Crystal & Symmetry & Case & Method & Remark & Volume [Å³/atom] & experimental value \\
\hline
ordered HgSe0.75S0.25 & P-43m & -1.2% biaxial strain in the (001) plane & PBEsol & - & 28 & - \\
NaCl-type SrSe & - & at 2 GPa & PBEsol+D3(BJ) & - & 28 & SrSe (Fm-3m) at ambient pressure: volume 30.23 Å³/atom (diffraction) \\
ZrWN2 & R-3m & - & revPBE & - & 11 & - \\
In3SbS2Se4 & Cm & +0.5% uniaxial strain along [100] & PET-MAD-S 1.6+D3(BJ) (machine-learned potential) & - & 25 & - \\
scheelite-type KTcO4 & I41/a & - & PBE & - & 18 & volume 16.99 Å³/atom (diffraction) \\
La2PbHfO6 & P4/mmm & - & PBEsol & - & 15 & - \\
titanium vanadium silicide (TiVSi4) & Amm2 & +2.4% biaxial strain in the (001) plane & PBEsol & - & 14 & - \\
Hf5C2N3 & I4/mmm & -1.2% uniaxial strain along [001] & PET-OMat-S (machine-learned potential) & - & 12 & - \\
ordered Ge0.25Si0.75O2 & Immm & +2.25% biaxial strain in the (001) plane & rigid-ion Morse (force field) & - & 9 & - \\
NbRu2Ir & Fm-3m & - & PBE & - & 15 & - \\
manganese zirconium tin oxide (Mn2ZrSnO6) & R3 & - & PBEsol & - & 12 & - \\
KAlSnO4 & P31c & - & MACE-MPA-0 (machine-learned potential) & - & 18 & - \\
MnFe & P4/mmm & - & PBE & doubtful & 11 & - \\
AlBNAs & P-6m2 & - & rev-vdW-DF2 & - & 16 & - \\
ordered W0.25Mo0.75Se2 & Pmm2 & +1.5% biaxial strain in the (010) plane & rev-vdW-DF2 & - & 21 & - \\
TiSiN2O & Cc & at 8 GPa & MS2 & - & 12 & - \\